CoAgCu2 (space group P6/mmm) | MACE-MPA-0 (machine-learned potential) | lowest optical phonon at the zone centre (negative if imaginary) -71.09 cm⁻¹
Cr4TaC5 (space group R-3m) | rev-vdW-DF2 (remark: doubtful: it includes the strain energy of another functional's geometry) | energy of formation -0.02 eV/atom
CeNO4 (space group Cmcm), +3% uniaxial strain along [100], other dimensions held | MACE-MPA-0 (machine-learned potential) | energy relative to the unstrained cell 2.306 meV/atom | uniaxial stress, positive in tension 1.325 GPa
L12 NiFe3, at 3 GPa | PW91 | net moment 2.05 μB/atom
CoFe2Ni (space group Pmm2) | r²SCAN | net moment 2.02 μB/atom
VTi3HfN5 (space group Cm), -1% biaxial strain in the (100) plane | GFN1-xTB (tight binding) | volume 8.7 Å³/atom
Sn4PbSe5 (space group I4/mmm) | vdW-DF-C09 | volume 27.6 Å³/atom
ordered Hf0.75Zr0.25O2 (space group P-42m) | PBEsol | energy of formation -3.62 eV/atom
Zn4Hg4S5Se3 (space group Cm), +1% uniaxial strain along [100] | PBEsol | longest distance from Hg to its first shell of neighbours 2.647 Å | mean transverse strain -0.355 %
SnSi6Ge7 (space group C2), -1% biaxial strain in the (100) plane | PBEsol | longest distance from Si to its first shell of neighbours 2.415 Å | strain normal to the (100) plane 0.703 %
FeLiP (space group P4/nmm), +4.5% uniaxial strain along [110] | LDA | density of states within about 0.2 eV of the Fermi level 0.498 states/eV per atom
In2B (space group Pnnm) | PBE | density of states within about 0.2 eV of the Fermi level 0.331 states/eV per atom
sphalerite ZnSe, at 3 GPa | GW (G₀W₀@PBE) | computed smallest direct gap 2.334 eV; vs lab value: ZnSe (F-43m) at ambient pressure: band gap 2.58 eV (298 K)
HfSiO4 (space group Pmc21) | HSE06@PBE | computed band gap 6.46 eV; vs lab value: HfSiO4 (amorphous): band gap 6.0 eV
ordered WS0.75Se1.25 (space group P3m1), -2% biaxial strain in the (0001) plane | GFN1-xTB (tight binding) | volume 17.4 Å³/atom
K4Ag2AsBi (space group Amm2) | LDA | hole mass (harmonic mean over directions) 1.452 m_e
PbSi4C3Ge2 (space group I-4m2) | SCAN | density of states within about 0.2 eV of the Fermi level 0.092 states/eV per atom
RuMo (space group P-6m2), +0.8% biaxial strain in the (0001) plane | PBE | density of states within about 0.2 eV of the Fermi level 0.991 states/eV per atom | mean Fermi velocity 4.661 10⁵ m/s | mean in-plane stress, positive in tension 4.156 GPa
Ga2InAlO6 (space group P-3m1) | r²SCAN | mean electron mass 0.26 m_e
ordered Mg0.25Zn0.75O (space group Amm2), -3% uniaxial strain along [010], other dimensions held | rigid-ion Morse (force field) | energy relative to the unstrained cell 6.235 meV/atom | uniaxial stress, positive in tension -5.507 GPa
GaPt8Sc2Sb (space group R3m), at 3 GPa | PBEsol | lattice constant a 5.233 Å | lattice constant c 25.89 Å | density 14.94 g/cm³ | mean distance to the nearest neighbour 2.689 Å | shortest distance from Sc to its first shell of neighbours 2.840 Å | longest distance from Sc to its first shell of neighbours 3.477 Å
FeOCl (space group P2/c), -0.5% uniaxial strain along [100] | rev-vdW-DF2 | lattice constant a 3.334 Å | lattice constant b 7.812 Å | lattice constant c 4.906 Å | density 3.736 g/cm³ | mean distance to the nearest neighbour 2.055 Å | shortest distance from Cl to its first shell of neighbours 2.345 Å; vs lab value: unstrained FeOCl (Pmmn): density 3.606 g/cm³ (single crystal, X-ray density)
La2TiO5 (space group Pnma) | r²SCAN | lattice constant a 11.03 Å | lattice constant b 3.925 Å | lattice constant c 11.44 Å | density 5.442 g/cm³ | mean distance to the nearest neighbour 2.074 Å | shortest distance from Ti to its first shell of neighbours 1.785 Å; vs lab value: a = 11.009, b = 3.943, c = 11.406 Å (diffraction, on the paper's own axes), density 5500 kg/m³
Hf2PbBaO6 (space group Amm2) | PBE | computed band gap 3.68 eV
ordered PtS1.25Se0.75 (space group Pm) | GFN1-xTB (tight binding) (remark: doubtful: it relaxed to a cell whose proportions differ from the given one's by over 8%) | volume 18.4 Å³/atom
Hg2NBr (space group R3m) | PBE+D3(BJ) | energy of formation 0.41 eV/atom; vs lab value: Hg2NBr (phase not stated): formation enthalpy 15 kcal/mol
SnC3Si (space group R3m), at 12 GPa | LDA (remark: doubtful) | mean electron mass 0.37 m_e
InBiPF, sheet | PBEsol | mean in-plane Young's modulus of the sheet 44.80 N/m
BiSbSeTe2, 2D form, +3.2% uniaxial strain in its plane, at right angles to a shortest lattice vector | RPBE+D3 | hole mass (harmonic mean over directions) 0.505 m_e | energy relative to the unstrained cell 5.910 meV/atom | uniaxial stress, positive in tension 1.940 N/m
GaVCSn (space group P3m1) | PBE | net moment 0.08 μB/atom
spinel Co2SiO4, +1% biaxial strain in the (001) plane | rigid-ion Morse (force field) | volume 9.8 Å³/atom; vs lab value: unstrained Co2SiO4 (Pnma): volume 10.54 Å³/atom (diffraction)
Ni2Co3Si10 (space group R-3m), -2% uniaxial strain along [1-100] | r²SCAN+rVV10 | density of states within about 0.4 eV of the Fermi level 0.209 states/eV per atom